| crystal | symmetry | system | experimental value | method | result |
|---|---|---|---|---|---|
| TaNb<sub>2</sub>Se<sub>6</sub>H<sub>3</sub> | Cm | ordered, space group Cm, 33% unlike pairs | - | r2SCAN+D3(BJ) | volume 17 Å³/atom |
| USn | R-3m | uniaxial strain ∥ [0001]: +0.8% | - | MACE-MPA-0 (machine-learned potential) | energy relative to the unstrained cell 1.039 meV/atom; uniaxial stress, positive in tension 1.738 GPa |
| Ti2CoCu | P4/mmm | - | - | PBEsol+SOC | density of states within about 0.2 eV of the Fermi level 1.373 states/eV per atom; largest spin moment on one atom 0.698 μB; largest orbital moment on one atom, in size 0.033 μB |
| FePt3 | I4/mmm | -1.5% biaxial strain in the (001) plane | unstrained FePt3 (Pm-3m): volume = 14.42 Å³/atom (diffraction) | r2SCAN+rVV10 | volume 14 Å³/atom |